First-principles data

crystal  symmetry  case  functional  remark  result  expt.
AgAu2In  F-43m  -  r2SCAN  -  density of states within about 0.2 eV of the Fermi level 0.261 states/eV per atom; mean Fermi velocity 13.76 10⁵ m/s  -
FeIr3  Pm-3m, no. 221  -  optB88-vdW  not the ground state  volume 14 Å³/atom  -
rock-salt SiC  Fm-3m  -  vdW-DF-C09  -  energy of formation 0.4 eV/atom  SiC (phase not stated): formation enthalpy -15 kcal/mol (298 K)
alpha-CoSO4  -  in the ferromagnetic phase  PBEsol  -  largest spin moment on one atom 2.692 μB  CoSO4 (α, Cmcm): ordered moment 3.3 μB (for Co, 4.2 K)
HfMoS4  P-6m2, no. 187  -  rev-vdW-DF2  -  bulk modulus 56 GPa  -
NbWS2Te2  P3m1, no. 156  +3% uniaxial strain parallel to [11-20]  PBE+D3(BJ)  -  lattice constant a 3.396 Å; lattice constant c 12.79 Å; density 7.617 g/cm³; mean distance to the nearest neighbour 2.535 Å; shortest distance from Te to its first shell of neighbours 2.715 Å; longest distance from Te to its first shell of neighbours 2.794 Å  -
trigonal Te  -  -  r²SCAN+D3(BJ)  doubtful: the gap is so narrow that the bands may be inverted  mean electron mass 0.06 m_e  electron mass 0.08 m_e
Fe2PCl  P4mm, no. 99  -2% uniaxial strain parallel to [110]  LDA  -  density of states within about 0.2 eV of the Fermi level 0.692 states/eV per atom; mean Fermi velocity 2.379 10⁵ m/s; spin polarisation near the Fermi level -27.33 %; largest spin moment on one atom 2.009 μB  -
YGaO3  C2/m, no. 12  -  TPSS  doubtful  hole mass (harmonic mean over directions) 1.982 m_e  -
MgCdGe2P4  I-4  +2.4% biaxial strain in the (001) plane  vdW-DF  -  hole mass (harmonic mean over directions) 0.247 m_e  -
SnSi3O8  C2/m, no. 12  biaxial ε_∥ = -3%, (010) plane  PBE  -  hole mass (harmonic mean over directions) 1.304 m_e; energy relative to the unstrained cell 23.65 meV/atom; mean in-plane stress, positive in tension -14.39 GPa  -
Al4SbPS3  P-6m2, no. 187  under an applied pressure of 8 GPa  PBE  -  volume 19 Å³/atom  -
Be2SbI  P3m1, no. 156  -  LDA  doubtful  bulk modulus 35 GPa  -
Zr6BiSb  P-6m2, no. 187  -  SevenNet-l3i5 (machine-learned potential)  -  bulk modulus 104 GPa  -
GaBP2  P-4m2  on the lattice of InBP2  PBE  -  elastic constant C33 153.8 GPa; elastic constant C44 69.66 GPa; Poisson's ratio (Hill average) 0.097; longitudinal speed of sound in a polycrystal 6.678 km/s; transverse speed of sound in a polycrystal 4.462 km/s; elastic Debye temperature 553.3 K  -
ZrGeSi4N8  Pm, no. 6  -  PBE  -  lattice constant a 7.924 Å; lattice constant b 3.031 Å; lattice constant c 7.958 Å; density 3.828 g/cm³; mean distance to the nearest neighbour 1.772 Å; β of the conventional cell 118.2 °  -
MnFeNi2  Imm2  +1% biaxial strain in the (100) plane, other dimensions held  PBEsol  -  net moment 0.0 μB/atom  -
Cd4SeTe3  P3m1, no. 156  biaxial ε_∥ = +2%, (0001) plane  bond-order (force field)  without LO-TO splitting  top optical phonon 203 cm-1  -
ZrTe2  -  nanosheet, uniaxial strain ε_xx = +0.5%, x ∥ shortest lattice vector  PBEsol  -  density of states within about 0.2 eV of the Fermi level 0.337 states/eV per atom; energy relative to the unstrained cell 0.128 meV/atom; uniaxial stress, positive in tension 0.243 N/m  -
VWP2Cl2  P-6m2, no. 187  -  PBE+D3(BJ)  -  volume 16 Å³/atom  -
Ta2NbC3  P-3m1, no. 164  -  PW91  -  density of states at the Fermi level 0.289 states/eV per atom  -
MgCu2TiO4  C2/m, no. 12  biaxial ε_∥ = +1%, (100) plane  PBE  -  lattice constant a 11.57 Å; lattice constant b 3.091 Å; lattice constant c 5.385 Å; density 4.601 g/cm³; mean distance to the nearest neighbour 1.890 Å; shortest distance from O to its first shell of neighbours 1.842 Å  -
α-NiS  P63/mmc, no. 194  -  rSCAN  -  volume 13 Å³/atom  volume 13.60 Å³/atom (diffraction)
PdNi3GeSi3  Pm  +2% uniaxial strain along [010], other dimensions held  r²SCAN+rVV10  -  density of states within about 0.2 eV of the Fermi level 0.317 states/eV per atom  -